compound, symmetry, system, functional, result, measured
avogadrite (KBF4), Pnma, -, r²SCAN+rVV10, volume per atom 13 Å^3/atom, volume 13.90 Å³/atom (diffraction)
tetragonal Y3ScIn4, P4/mmm, "v_{Y}^× (14-fold site), supercell of 32 atoms", DFT-r2SCAN, average DOS within approximately ±0.4 eV of the Fermi level 0.604 states/eV per atom, -
monoclinic Ca2AuGe2, C2/m, -, DFT-PBEsol, average DOS within approximately ±0.4 eV of the Fermi level 0.306 states/eV per atom, -
Gd2CoAl4Ge2, I4/mmm, "(001) surface, 9.7 Å film", HSE12s, electron work function 2.6 eV, -